Calculated properties

Crystal & Symmetry & Case & Method & Remark & Result & experiment \\
\hline
Ti4AlSiN2 & P-6m2 & - & r2SCAN & - & volume per atom 12.7 Å3/atom & - \\
Ga$_{2}$GeSe & I-42d & temperature: 300, doping: 20 & r2SCAN with spin-orbit coupling & - & n-type conductivity mass at 300 K and a doping level of 10²⁰ cm⁻³ 0.17 m_0; (S²σ)_max for electron doping (CRTA, τ = 10 fs, T = 300 K) 0.9 μW/(cm K²); maximum n-type power factor along the best axis at 300 K (τ = 10 fs) 0.9 μW/(cm K²); inertial (conductivity) effective mass at 300 K with 10²⁰ holes/cm³ 0.60 m_0; maximum p-type power factor at 300 K (τ = 10 fs) 14.5 μW/(cm K²); (S²σ)_max for hole doping along the highest-PF axis (CRTA, τ = 10 fs, T = 300 K) 15.1 μW/(cm K²) & - \\
Gd$_{2}$SiO$_{5}$ & P2$_{1}$/c & - & r2SCAN & - & formation energy from the elements -3.57 eV per atom & - \\
ScNbP & Pnma & (101) surface & r2SCAN & - & γ$_{surf}$ 1.75 J/m^2 & - \\
Ca$_{3}$BiO & Pm-3m & no spin & r2SCAN+rVV10 & - & crystal density 5.12 g/cc; cohesive energy of the solid 4.15 eV per atom; Fermi-level density of states 0.537 per eV per atom & - \\
Rb$_{4}$BeP$_{2}$ & R-3m & - & r2SCAN+rVV10 & - & crystal density 2.77 g/cc; signed distance to the hull of all other phases (positive above) -62 meV/atom; cohesive energy of the solid 2.53 eV per atom & - \\
YMg11Ni & C2/m & (010) surface, no spin & r2SCAN & - & γ$_{surf}$ 0.85 J/m^2 & - \\
Ba3Fe3NbSi2O14 & P321 & - & HSE06 (on a learned potential's structures, which DFT didn't relax again where its forces were small, with any size correction from that potential's own relaxations, and in HSE06's lattice) & here with no correction for the supercell's size & lowest barrier to long-range interstitial Cu migration with the HSE06 hybrid functional 0.25 eV & - \\
NiAgIn$_{4}$ & P4/mmm & (101) facet & RPBE & relaxed again to a volume 9% larger than its try's & adsorption energy of atomic hydrogen at the GGA-RPBE level -0.009 eV; E$_{ads}$ of CO (RPBE) -0.91 eV; DFT-RPBE adsorption energy of atomic hydrogen minus that of CO 0.90 eV & - \\
AgIn$_{5}$Te$_{8}$ & C2 & - & the study of doping limits (r2SCAN+rVV10, against HSE06's band edges) & - & n-type pinning energy below the CBM -0.022 eV; p-type dopability limit above the valence band edge 0.19 eV & - \\
2H-MoS$_{2}$ & P6$_{3}$/mmc & - & r2SCAN+D4 & - & computed offset of the lowest direct gap above the band gap E$_{g}$ in a free-standing single layer 0.06 eV; monolayer ionization potential 6.12 eV; vacuum level offset ΔE$_{vac}$ between the two sides of an isolated layer 0.00 eV; computed bulk-to-monolayer band-gap widening 0.69 eV; net magnetic moment per unit area of a freestanding monolayer 0 μB per nm² & - \\
La$_{7}$YAl$_{8}$O$_{24}$ & Pm-3m & - & HSE06 & - & computed band gap E$_{g}$ 4.81 eV & - \\
SrWN$_{3}$ & P1 & neutral missing tungsten atom (VW) & r2SCAN+rVV10 & - & net magnetic moment of the vacancy supercell relative to the pristine supercell 0.00 Bohr magnetons & - \\
Zr$_{3}$CBi & Cmcm & - & r2SCAN+rVV10 & - & net spin moment 0.00 Bohr magnetons per atom & - \\
Y$_{5}$Sb$_{4}$Se & Immm & (103) facet & r2SCAN+rVV10 & - & γ$_{surf}$ 0.91 J/m^2 & - \\
ErZr$_{3}$Ir$_{2}$ & Fd-3m & - & r2SCAN & - & volume per atom 21.2 Å3/atom & - \\
Sc$_{5}$HfN$_{4}$ & C2/m & - & r2SCAN & - & formation energy from the elements -1.72 eV per atom & - \\
SrGd$_{2}$O$_{4}$ & Pnma & - & HSE06 & - & computed minimum direct band gap 5.10 eV; crystal density 7.28 g/cc; signed distance to the hull of all other phases (positive above) 15 meV/atom & - \\
Mg(CH$_{5}$N$_{3}$)$_{6}$(BH$_{4}$)$_{2}$ & R-3 & - & G₀W₀@r2SCAN & - & computed minimum direct gap minus fundamental gap from G0W0, excluding exciton binding 0.13 eV & - \\
scheelite-type PbWO4 & I41/a & - & HSE06 & - & computed band gap E$_{g}$ 4.42 eV & optical gap = 4.2 eV (room-temperature reflectance maximum) \\
Sc$_{3}$MgC$_{4}$ & Immm & - & r2SCAN & - & bulk modulus B$_{0}$ 146 GPa & - \\
Ba5Nb4O15 & P-3m1 & - & HSE06 & - & net spin moment 0.00 Bohr magnetons per atom & - \\
Sc8As3Se4 & C2/m & - & r2SCAN & - & formation energy from the elements -1.61 eV per atom & - \\
KSmSe$_{2}$ & R-3m & (10-14) facet & band alignment in G0W0 (on r2SCAN's bands) & 4f levels left out & quasiparticle ionisation energy (IE) from G_0W_0 6.01 eV; G0W0 electron affinity 2.57 eV; CBM energy above the H⁺/H₂ redox level at pH 7 (G₀W₀) 1.46 eV; O₂/H₂O redox energy at pH 7 relative to the G0W0 quasiparticle VBM 0.75 eV; limiting overpotential available for splitting neutral water at the most stable facet from one-shot GW 0.75 eV & - \\
NdFeO$_{3}$ & Pnma & - & r2SCAN+U+rVV10 & - & crystal density 6.96 g/cc; signed distance to the hull of all other phases (positive above) -56 meV/atom & density = 7.01 g/cm³ (orthorhombic) \\
SrGa$_{2}$Te$_{4}$ & Cccm & - & r2SCAN & no self-trapped carrier was found & E$_{ST}$(h⁺) 0.00 eV & - \\
TiNb$_{4}$Mo$_{3}$ & Pmmm & (112) facet & r2SCAN & - & γ$_{surf}$ 2.50 J/m^2 & - \\
YMnW$_{2}$O$_{8}$ & P-1 & neutral missing oxygen atom (VO), O-rich & r2SCAN+U & - & formation energy E$_{f}$ 5.13 eV & - \\
La$_{2}$NBr$_{2}$F & Ibam & - & HSE06 & - & formation energy from the elements -2.62 eV per atom & - \\
La$_{2}$Rh$_{3}$Cu & R-3m & (02-21) facet & r2SCAN & - & γ$_{surf}$ 1.35 J/m^2 & - \\
hexagonal ZrO & - & - & PBEsol & - & net spin moment 0.00 Bohr magnetons per atom & - \\
Cs$_{2}$AgNbS$_{4}$ & Fddd & - & DD-RSH-CAM with spin-orbit coupling & - & computed difference between the lowest direct and fundamental band gaps (E$_{dir}$ − E$_{g}$) in DD-RSH-CAM 0.11 eV & - \\